DFT results

CrSnNbO6 (space group P42nm, #102) by r²SCAN => average volume per atom 11.3 Å³ per atom
La2Pd2S (space group P-3m1, #164) by r²SCAN => average volume per atom 25.8 Å³ per atom
Fe4C13O12S4 (space group P-1) by r²SCAN+rVV10 => average volume per atom 15.8 Å³ per atom; vs experiment: volume = 17.31 Å³/atom (296 K, diffraction)
Cu18BeO (space group R3m, #160) by r²SCAN => average volume per atom 11.5 Å³ per atom
Ba2LuScH2O4 (space group I4/mmm) by r²SCAN => average volume per atom 14.7 Å³ per atom
Ta8Mo4SbSe23 (space group Cm) by r²SCAN+rVV10 => average volume per atom 21.6 Å³ per atom
Y5NbWO12 (space group C2) by r²SCAN => average volume per atom 13.3 Å³ per atom
SrY4Si3O13 (space group P-6, #174) by r²SCAN => average volume per atom 12.5 Å³ per atom